At the PBE0 level, CsCl-type thallium bromide in No. 221 shows a bulk modulus K of 21 GPa. Experimentally, it has a bulk modulus of 22.43 GPa (CsCl type, single crystal, 300 K, adiabatic, ultrasonic pulse).
According to r2SCAN+D4, Cs2HgCl4 in Pnma has an elastic stiffness constant C33 of 12.3 GPa, an elastic stiffness constant C44 of 1.8 GPa and an elastic stiffness constant C66 of 1.9 GPa.
According to PBE0, trigonal Al3Pt2 in No. 164 has a volume of 16 Å3/atom.
According to PBE, celestine (strontium sulfate) in No. 62 has a lattice constant a of 8.460 Å, a unit-cell edge length b of 5.461 Å and a lattice parameter c of 6.971 Å. Experimentally, it has a = 8.377, b = 5.35, c = 6.873 Å (diffraction, on the paper's own axes).
According to r2SCAN0, K2Mo2O7 in P-1 has a high-frequency dielectric constant of 2.92.
At the revTPSS level, grossular (Al2Ca3Si3O12) shows a bulk modulus K of 161 GPa. Measurements on it find a bulk modulus of 172 GPa (grossular, 298 K).
At the BEEF-vdW level, hexagonal lutetium in No. 194 shows a longitudinal acoustic velocity (vL) of 3.00 km s⁻¹, a transverse sound velocity vt of 1.79 km s⁻¹ and a Debye temp. of 191 K. In experiments on it, the longitudinal speed of sound is 2.765 km/s (293 K), the transverse speed of sound is 1.574 km/s (293 K) and the Debye temperature is 184 K (hcp, from elastic constants).
According to MS2, pyrite-type PtSb2 in Pa-3 has a longitudinal acoustic velocity (vL) of 4.43 km s⁻¹, a transverse sound velocity vt of 2.49 km s⁻¹ and a Debye temp. of 291 K. Experiment gives it a Debye temperature of 330 K (pyrite, single crystal, 0 K, calorimetric, approximate).